Lattice constant c, by material and method

Ca3CoMnO6 (R-3c). Calculations give 10.48 Å with DFT-r2SCAN. Measurements give 10.582 Å (diffraction).

Cs4PbCl6 (R-3c). Calculations give 16.82 Å with DFT-PBE. In the lab it is 16.641 Å and 16.599 Å (trigonal phase I, single crystal, 300 K, hexagonal setting, single-crystal X-ray diffraction).

ErMn2Ge2 (I4/mmm). Calculations give 10.65 Å with DFT-PBEsol. In the lab it is 10.845 Å (CeAl2Ga2 type).

ScAuAl (P-62c). Calculations give 7.536 Å with DFT-r2SCAN. In the lab it is 7.242 Å (single crystal, 295 K, single-crystal X-ray diffraction).